At the DFT-PBEsol level, cubic titanium hydride (remark: doubtful: the cell is unstable against strain in DFT) shows an elastic stiffness constant C11 of 127.9 GPa, an elastic stiffness constant C12 of 163.8 GPa and an elastic stiffness constant C44 of -14.11 GPa.
According to DFT-PBEsol, Ga3InP4 (space group P-4m2, No. 115) has a bulk modulus B of 80 GPa.
At the DFT (r2SCAN) level, HfTi2CN2 (space group P3m1, No. 156) shows a room-temperature resistivity of 25.7 μΩ·cm.
According to PET-OMAD-S (machine-learned potential), magnesium silicide (space group Fm-3m, No. 225) has a Hill-averaged shear modulus GH of 40.95 GPa, a Young's modulus E in the Hill approximation of 97.17 GPa, an elastic stiffness constant C11 of 107.3 GPa, an elastic stiffness constant C12 of 23.81 GPa, an elastic stiffness constant C44 of 40.42 GPa and a highest Gamma-point phonon wavenumber of the calculated cell of 318.1 cm⁻¹. When Mg2Si (Fm-3m) is measured, the shear modulus is 47.6 GPa (Voigt average from measured stiffnesses), the Young's modulus is 117.7 GPa, the C11 is 121 GPa, the C12 is 22 GPa and the C44 is 46.4 GPa (300 K).